BaAg2MnV2O8 (P-3): calculated and measured properties

Volume
- calculated, r2SCAN+rVV10: 13.57 Å³/atom
- calculated, HSE06+D3: 13.56 Å³/atom
- calculated, r2SCAN+U: 13.92 Å³/atom
- measured: 13.95 Å³/atom (diffraction)